low-cristobalite GaPO4: calculated and measured properties

Volume. Calculations give 13.23 Å³/atom with r²SCAN+rVV10, 14.86 Å³/atom with AM05, 13.38 Å³/atom with r²SCAN+D4, 13.26 Å³/atom with PET-OMAD-S+D3(BJ) (machine-learned potential), 14.26 Å³/atom with DFT (PBEsol), 15.03 Å³/atom with DFT (PBE), 13.78 Å³/atom with PET-MAD-S 1.6 (machine-learned potential), 15.55 Å³/atom with MACE-MPA-0 (machine-learned potential), 13.68 Å³/atom with AFQMC on the volume (with the RPA's size correction), 13.26 Å³/atom with DFT (LDA), 13.92 Å³/atom with vdW-DF, 14.84 Å³/atom with PBE0, 13.96 Å³/atom with DFT (r2SCAN) and 14.86 Å³/atom with hybrid DFT (HSE06). In the lab it is 13.89 Å³/atom (diffraction).

Density. Calculations give 3.27 g/cm³ with DFT (r2SCAN), 3.436 g/cm³ with DFT (LDA), 3.23 g/cm³ with r²SCAN0, 3.195 g/cm³ with DFT (PBEsol), 3.07 g/cm³ with hybrid DFT (HSE06), 3.32 g/cm³ with SCAN, 3.25 g/cm³ with r²SCANh, 3.44 g/cm³ with r²SCAN+rVV10, 2.95 g/cm³ with B3LYP, 3.033 g/cm³ with DFT (PBE) and 3.41 g/cm³ with r²SCAN+D4. In the lab it is 3.26 g/cm³ (orthorhombic (pseudotetragonal), metastable modification, X-ray density).